First-principles data

| Compound | Symmetry | Case | Functional | Remark | Volume per atom [A^3/atom] | experiment |
|---|---|---|---|---|---|---|
| BeTe₂Zn | R3m | - | DFT-PBEsol | doubtful: it relaxed to a cell whose proportions differ from the given one's by over 8% | 24.9 | - |
| As4Se3 | R-3m | at 1.5 GPa | vdW-DF3-opt1 | - | 21.7 | - |
| AlCoCu | I4mm | ε_[110] = -3.6%, uniaxial | BEEF-vdW | - | 12.0 | - |
| NSc | P-6m2 | - | DFT-r2SCAN | - | 11.7 | NSc (Fm-3m): volume = 10.94 Å³/atom (diffraction) |
| O₂SSc₂ | P-3m1 | ε_[0001] = -4.5%, uniaxial | DFT-PBEsol | - | 13.0 | unstrained O2SSc2 (P63/mmc): volume = 13.43 Å³/atom (diffraction) |
| PtAuAg2 | R3m | - | MACE-MPA-0 (machine-learned potential) | - | 17.2 | - |
| AuGaMgY | F-43m | ε_[110] = +1%, uniaxial | r2SCAN+SOC | - | 20.3 | - |
| Na2NiO2 | R-3m | - | DFT-PBEsol | - | 13.6 | Na2NiO2 (Cmc21): volume = 11.84 Å³/atom (diffraction) |
| L12 MnNi₃ | Pm-3m | -0.8% (001) biaxial strain | HSE12s | - | 12.7 | unstrained MnNi3 (Pm-3m): volume = 11.60 Å³/atom (diffraction) |
| MgVO3 | Cmcm | -2% uniaxial strain along [001] | DFT-PBEsol | - | 13.7 | unstrained MgVO3 (Cmmm): volume = 13.88 Å³/atom (diffraction) |
| ordered CdGeP₁.₅As₀.₅ | C2 | - | DFT-r2SCAN | - | 23.1 | - |
| Ga₄NP₃ | R3m | - | PET-OMAD-S (machine-learned potential) | - | 17.8 | - |
| GaInO₄Zn | R3m | -2% (0001) biaxial strain | optPBE-vdW | - | 12.0 | - |
| Ca₂N₂PdPt | Pmmm | - | DFT (LDA) | - | 15.8 | - |
| ordered Ba₀.₅Ca₀.₅HgAl | P-3m1 | - | BEEF-vdW | - | 28.0 | - |
| half-Heusler HfPtPb | F-43m | - | OFR2 | - | 21.8 | - |